First-principles data

## Ag3C (P6322)
rSCAN results
formation enthalpy: 0.99 eV/atom

## Heusler AlCo2Ti (Fm-3m, cubic)
DFT-LDA results
remark: doubtful
formation enthalpy: -0.70 eV/atom
experimental value: formation enthalpy = -220 kJ/mol, or -0.57 eV/atom (powder, 298 K, high-temperature direct synthesis calorimetry)

## Ba2AgKSb2 (P-6m2, hexagonal)
DFT (r2SCAN) results
formation enthalpy: -0.74 eV/atom

## MnTa3O8 (Cm, monoclinic)
DFT (PBEsol) results
remark: not the ground state
formation enthalpy: -2.55 eV/atom

## Ni4ZrHf2Ge2Si2 (Immm, orthorhombic)
hybrid DFT (HSE06) results
formation enthalpy: -0.87 eV/atom

## ordered ScZn2.5Cd0.5 (Amm2, orthorhombic)
MACE-MPA-0 (machine-learned potential) results
formation enthalpy: -0.28 eV/atom

## Hf3Au5 (P4/mmm)
SevenNet-0 (machine-learned potential) results
formation enthalpy: -0.56 eV/atom

## PdZrSi (P-62m, hexagonal)
MS0 results
formation enthalpy: -0.97 eV/atom

## Cr3Cu (Cmmm)
hybrid DFT (HSE06) results
formation enthalpy: 1.00 eV/atom

## FeY2BiO6 (R3, rhombohedral)
DFT-LDA results
remark: not the ground state; doubtful: it includes the strain energy of another functional's geometry
formation enthalpy: -2.58 eV/atom

## Pb2Si2CGe3 (Cmm2, orthorhombic)
PET-MAD-S 1.6 (machine-learned potential) results
formation enthalpy: 0.44 eV/atom

## SrGeCl6 (Fm-3m, cubic)
SCAN results
formation enthalpy: -1.47 eV/atom

## GaAl4As4Sb (I-4m2)
vdW-DF3-opt1 results
formation enthalpy: -0.38 eV/atom

## GaInZnSe2Te2 (C2, monoclinic)
DFT-LDA results
remark: doubtful: it includes the strain energy of another functional's geometry
formation enthalpy: -0.44 eV/atom

## Au4Cu5Hf (C2/m, monoclinic)
DFT (PBEsol) results
formation enthalpy: -0.16 eV/atom

## BiAs2PSe2Te4 (Pm)
r2SCAN+rVV10 results
formation enthalpy: -0.02 eV/atom

## ordered Ba0.8Ca0.2O (I4/m, tetragonal)
DFT (r2SCAN) results
formation enthalpy: -2.79 eV/atom

## CdSr2BaTe4 (P2/m, monoclinic)
WC results
formation enthalpy: -1.36 eV/atom

## IrLi4O4 (I4/m, tetragonal)
DFT (r2SCAN) results
remark: not the ground state
formation enthalpy: -1.68 eV/atom

## SnLi8SiO8 (Amm2, orthorhombic)
DFT-LDA results
remark: doubtful: it includes the strain energy of another functional's geometry
formation enthalpy: -2.34 eV/atom

## Ru3MnV2 (P4/mmm, tetragonal)
WC results
remark: not the ground state
formation enthalpy: -0.14 eV/atom

## Pb3Mg2S3Se2 (Imm2, orthorhombic)
DFT (r2SCAN) results
formation enthalpy: -0.96 eV/atom

## Mn6CN2 (P-31m, trigonal)
DFT (PBEsol) results
formation enthalpy: -0.34 eV/atom

## Sn6AgPt (R-3, rhombohedral)
hybrid DFT (HSE06) results
formation enthalpy: -0.05 eV/atom